Calculated properties

Formula; Symmetry; Case; measured; Functional; Remark; Result
alpha-Pd₃Mg; -; -; -; LDA; -; DOS near EF (about ±0.2 eV) 0.887 states/eV per atom
HfTi2Si2; I4/mmm; -; -; r2SCAN+rVV10; -; DOS near EF (about ±0.2 eV) 0.614 states/eV per atom
In4AlN4As; Imm2; -; -; rSCAN; -; DOS near EF (about ±0.2 eV) 0.130 states/eV per atom
tetragonal BeFeNi₂; P4/mmm; -; -; GGA-PBE; -; "DOS near EF (about ±0.2 eV) 0.531 states/eV per atom; spin polarization ratio near the Fermi energy -24.01 %; largest local magnetic moment (spin contribution) 2.599 μ_B"
monoclinic RuCoSi₂; P2₁; under biaxial strain of -3% in the (001) plane; -; WC; doubtful: the average over energy may be far from the value at the Fermi level itself, and can even change the other way; DOS near EF (about ±0.2 eV) 0.706 states/eV per atom
L11 CuPt; R3̄m; fixed NiPt cell; -; GGA-PBEsol; doubtful; DOS near EF (about ±0.2 eV) 0.411 states/eV per atom
Pb2ZrRuO6; P4mm; at 8 GPa; -; r²SCAN; -; "DOS near EF (about ±0.2 eV) 0.441 states/eV per atom; enthalpy difference with respect to the Fm3̄m structure 49.28 meV/atom"
orthorhombic HfTa₂VSi₄; Pmm2; -; -; rev-vdW-DF2; -; DOS near EF (about ±0.2 eV) 0.481 states/eV per atom
PtNiGa2; P4/mmm; -; -; GGA-PBE; -; "DOS near EF (about ±0.2 eV) 0.456 states/eV per atom; mean carrier speed at the Fermi energy 6.359 10⁵ m/s"
tetragonal SrAu₂As₂; P4/nmm; -; -; GGA-PBE; -; DOS near EF (about ±0.2 eV) 0.401 states/eV per atom
tetragonal HfTa₂C₃; I4/mmm; -; -; WC; -; DOS near EF (about ±0.2 eV) 0.283 states/eV per atom
NiAs-type titanium(II) sulfide; -; -0.5% uniaxial deformation along [0001]; -; GGA-PBE; -; "DOS near EF (about ±0.2 eV) 0.633 states/eV per atom; mean carrier speed at the Fermi energy 2.706 10⁵ m/s; energy relative to the unstrained structure 0.325 meV/atom; uniaxial tensile stress (negative in compression) -1.149 GPa"
MnFePtNi5; Immm; -1% uniaxial strain along [001]; -; r²SCAN; -; "DOS near EF (about ±0.2 eV) 0.459 states/eV per atom; spin polarization ratio near the Fermi energy -35.37 %; largest local magnetic moment (spin contribution) 3.572 μ_B"
tetragonal TaVS₅; I4mm; 6 GPa; -; GGA-PBEsol; -; DOS near EF (about ±0.2 eV) 0.501 states/eV per atom
Ni4GeSi3; R3; -2.4% biaxial strain in the (0001) plane; -; r²SCAN; -; "DOS near EF (about ±0.2 eV) 0.343 states/eV per atom; energy relative to the unstrained structure 12.05 meV/atom; average in-plane stress (tensile positive) -7.146 GPa"
cubic nickel; Fm3̄m; -; ordered moment 0.62 μB (for Ni, neutron scattering); LDA (VWN); -; "DOS near EF (about ±0.2 eV) 1.673 states/eV per atom; mean carrier speed at the Fermi energy 2.852 10⁵ m/s; spin polarization ratio near the Fermi energy -79.54 %; largest local magnetic moment (spin contribution) 0.660 μ_B"
delta-titanium dihydride; Fm3̄m; -; -; GGA-PBEsol; -; "DOS near EF (about ±0.2 eV) 0.563 states/eV per atom; mean carrier speed at the Fermi energy 1.952 10⁵ m/s"
monoclinic SrZrNi₄P₄; C2/m; under biaxial strain of -0.5% in the (100) plane; -; r²SCAN; -; DOS near EF (about ±0.2 eV) 0.305 states/eV per atom
orthorhombic AlCu; Pmmn; -; -; GGA-PBEsol; -; "DOS near EF (about ±0.2 eV) 0.256 states/eV per atom; mean carrier speed at the Fermi energy 8.356 10⁵ m/s"
Li2CdPb; F-43m; -; -; GGA-PBEsol; -; DOS near EF (about ±0.2 eV) 0.162 states/eV per atom
orthorhombic HfZrNb₂N₄; Pmmm; under biaxial strain of +0.75% in the (100) plane; -; GGA-PBEsol; -; DOS near EF (about ±0.2 eV) 0.454 states/eV per atom
NiAs-type nickel monoantimonide; -; under biaxial strain of -1% in the (0001) plane; -; PBEsol+SOC; -; "DOS near EF (about ±0.2 eV) 0.473 states/eV per atom; mean carrier speed at the Fermi energy 6.249 10⁵ m/s"
tetragonal SrCo₂Ge₂; I4/mmm; -; -; GGA-PBEsol; -; "DOS near EF (about ±0.2 eV) 0.465 states/eV per atom; Drude plasma energy ħω_p averaged over directions 3.497 eV; bare in-plane plasma frequency ωp,ab 3.114 eV; Drude ħω_p (c-axis component) 4.158 eV; ρ0λ averaged over transport directions 19.07 10⁻¹⁶ Ω m²; product of resistivity and electron mean free path in the ab plane 20.90 10⁻¹⁶ Ω m²"
hexagonal VReS₂Te₂; P6̄m2; under biaxial strain of +2% in the (0001) plane; -; LDA; -; DOS near EF (about ±0.2 eV) 0.629 states/eV per atom